Calculated properties

ordered CdS0.5Te0.5 [R3m, no. 160], +3% uniaxial strain along [1-100]
functional: Stillinger-Weber (force field)
volume per atom: 30 Å^3/atom

GeSi5 [P3m1, no. 156], at 3 GPa
functional: Tersoff (force field)
volume per atom: 20 Å^3/atom

Hf2CrN3 [P-3m1], +3% biaxial strain in the (0001) plane
functional: PBE+rVV10L
volume per atom: 11 Å^3/atom

NbMoN2 [P-3m1], +3% uniaxial strain along [0001]
functional: DFT (LDA)
volume per atom: 10 Å^3/atom

CaLaTi2O6 [Fm-3m, no. 225], at 1.5 GPa
functional: PBE+U+SOC
volume per atom: 12 Å^3/atom

ordered ThNBr0.5Cl0.5 [P21/m, no. 11]
functional: MACE-MPA-0 (machine-learned potential)
volume per atom: 21 Å^3/atom

Fe6PdNi [P4/mmm, no. 123]
functional: EAM (force field)
remark: doubtful: it relaxed to a cell whose proportions differ from the given one's by over 8%
volume per atom: 12 Å^3/atom

LaLuSc2O6 [P-3m1]
functional: MACE-MPA-0 (machine-learned potential)
volume per atom: 14 Å^3/atom

ordered Ba0.5Ca0.5RuO3 [I-42m, no. 121]
functional: optB88-vdW
volume per atom: 13 Å^3/atom

ZrAl2Pb [Pmm2, no. 25]
functional: DFT-PBE
volume per atom: 21 Å^3/atom

TiReSi [P-62m], +1% uniaxial strain along [0001]
functional: DFT-PBE
volume per atom: 15 Å^3/atom

NiCl2 (nickel chloride) [P-3m1, no. 164]
functional: rev-vdW-DF2
volume per atom: 19 Å^3/atom
observed: NiCl2 (R-3m): volume = 20.31 Å³/atom (diffraction)

ordered Sn0.5Si0.25Ge0.25Se2 [P-1, no. 2], at 4 GPa
functional: DFT-PBEsol
volume per atom: 22 Å^3/atom

NaNbS2 [P63/mmc, no. 194], -3.6% biaxial strain in the (10-10) plane
functional: DFT (r2SCAN)
volume per atom: 17 Å^3/atom
observed: unstrained NaNbS2 (P63/mmc): volume = 17.81 Å³/atom (diffraction)

rocksalt tin monophosphide
functional: DFT (r2SCAN)
volume per atom: 21 Å^3/atom

ordered In0.5Ga0.5Te [I222, no. 23]
functional: DFT (LDA)
volume per atom: 27 Å^3/atom

4H-silicon carbide, +2.4% uniaxial strain along [1-100]
functional: GFN1-xTB (tight binding)
volume per atom: 11 Å^3/atom
observed: unstrained SiC (51-layer polytype, R3m): volume = 10.34 Å³/atom (diffraction)

InGaAlAs3 [P3m1, no. 156]
functional: DFT-PBEsol
volume per atom: 25 Å^3/atom

TiSi3O8 [P3]
functional: DFT-PBE
volume per atom: 18 Å^3/atom

ordered Sn0.5Ge0.5 [P3m1, no. 156], -1.2% uniaxial strain along [0001]
functional: DFT-PBEsol
volume per atom: 28 Å^3/atom

BaCaZr2O6 [Cmmm]
functional: DFT-PBE
volume per atom: 14 Å^3/atom

InAl2As3 [P3m1]
functional: WC
volume per atom: 25 Å^3/atom

ordered Cd0.5Zn0.5Se [P3m1, no. 156]
functional: DFT-PBEsol
volume per atom: 25 Å^3/atom

GaAlNAs [Pmm2, no. 25]
functional: PET-OMAD-S (machine-learned potential)
volume per atom: 16 Å^3/atom